Computed values

crystal	symmetry	system	method	V/N [Å³/atom]	experiment
cubic BaO<sub>3</sub>Zr	-	+2.4% (110) biaxial strain	PET-MAD-S 1.6+D3(BJ) (machine-learned potential)	15.2	unstrained BaO3Zr (Pm-3m): volume 14.73 Å³/atom (diffraction)
RbLaS2	R-3m	(10-10) biaxial strain, ε = +2.4%	DFT (PBEsol)	30.7	unstrained RbLaS2 (R-3m): volume 30.54 Å³/atom (293 K, diffraction)
AuVO2	R-3m	-	PET-OMat-S (machine-learned potential)	15.6	-
In<sub>3</sub>AlP<sub>4</sub> (indium aluminum phosphide)	R3m, No. 160	+1% (0001) biaxial strain	GFN1-xTB (tight binding)	25.4	-
AgF (silver fluoride)	Pm-3m, No. 221	-1% (001) biaxial strain	PET-OMat-S (machine-learned potential)	13.7	unstrained AgF (Fm-3m): volume 14.89 Å³/atom (diffraction)
MgZnO<sub>2</sub> (magnesium zinc oxide)	P4/mmm, No. 123	+1.5% (001) biaxial strain	vdW-DF-cx	9.9	-
cubic perovskite CsF<sub>3</sub>Pb	-	-	PET-MAD-S 1.6 (machine-learned potential)	22.5	volume 21.77 Å³/atom (diffraction)
B1 CdO	-	uniaxial strain ε = +0.8% along [110]	DFT (PBEsol)	13.2	unstrained CdO (Fm-3m): volume 12.95 Å³/atom (diffraction)